Calculated properties

At the HSE03 level, Ta_Mo (site 1 of 2) in MgZnMo2O8 [P2] (1 in 4) shows a calculated max. energy gap near EF of 3.239 eV, a calculated electronic gap between occupied and empty levels of 0.000 eV, a total spin magnetic moment of the cell of 1 μ_B and a maximum local spin moment of 0.211 μ_B.

According to HISS, MgZn2S2Se [P3m1] has a calculated max. energy gap near EF of 3.381 eV and a calculated electronic gap between occupied and empty levels of 3.381 eV.

As measured, undoped Pb3O4 (red lead, P42/mbc) has a band gap of 2.14 eV. At the DFT-LDA level, Y_Pb (6-fold site) in red lead [P4_2/mbc] (1 in 12) shows a calculated max. energy gap near EF of 1.270 eV and a calculated electronic gap between occupied and empty levels of 0.000 eV.

According to HSE06 hybrid DFT, AgAlSSe [I2_12_12_1] has a calculated max. energy gap near EF of 2.667 eV and a calculated electronic gap between occupied and empty levels of 2.667 eV.

At the HSE12s level, In substituting for Hf (8-fold site) in Hf3GeO8 [I-42m] (1 in 12) shows a calculated max. energy gap near EF of 5.955 eV, a calculated electronic gap between occupied and empty levels of 0.000 eV, a total spin magnetic moment of the cell of 1 μ_B and a maximum local spin moment of 0.164 μ_B.

According to DFT-LDA, a substitutional vanadium impurity at the germanium site (site 2 of 2) in SnGe3O8 [C2/m] (1 in 9) (remark: doubtful) has a calculated max. energy gap near EF of 0.993 eV.

According to GW (G0W0 from r²SCAN), Cr substituting for Mn in MnBiAsO5 [P-1] (1 in 4) (remark: doubtful) has a calculated max. energy gap near EF of 1.488 eV.

In the lab, undoped GeSe (Pnma) shows a band gap of 1.0 eV (single crystal, optical absorption). According to LAK, O_Se in orthorhombic germanium selenide (1 in 16) has a calculated max. energy gap near EF of 1.330 eV and a calculated electronic gap between occupied and empty levels of 1.330 eV.

When BiFeO3 (R3c) is measured, the ordered moment is 3.9 μB (for Fe, give or take 0.2, including the spin that spreads onto neighbouring oxygen, at 5 K, by inelastic neutron scattering, on a single crystal). At the HSE06 hybrid DFT level, α-bismuth ferrite shows a calculated max. energy gap near EF of 3.352 eV, a calculated electronic gap between occupied and empty levels of 3.352 eV and a maximum local spin moment of 4.120 μ_B.

At the HSE06 hybrid DFT level, a neutral N vacancy (next to 3 Ge and 1 Hf) in HfGe5N8 [R-3m] (28-atom cell) shows a calculated max. energy gap near EF of 1.313 eV and a calculated electronic gap between occupied and empty levels of 0.000 eV.

According to HSE06 hybrid DFT, Al_Cd (site 2 of 2) in Cd3Hg2S4Se [F222] (1 in 9) has a calculated max. energy gap near EF of 0.888 eV and a calculated electronic gap between occupied and empty levels of 0.000 eV.

At the HSE06 hybrid DFT level, Cu_Zn in CdZn2S2Te [Imm2] (10% Cu) shows a calculated max. energy gap near EF of 1.294 eV and a calculated electronic gap between occupied and empty levels of 0.000 eV.